Calculated properties

* zinc-blende HgSe (F-43m), +0.75% biaxial strain in the (001) plane: r²SCAN+SOC atomic volume 29 Å^3/atom; vs experiment: unstrained HgSe (F-43m): volume = 28.07 Å³/atom (diffraction)
* B1 YTe: r²SCAN E_f -1.5 eV atom⁻¹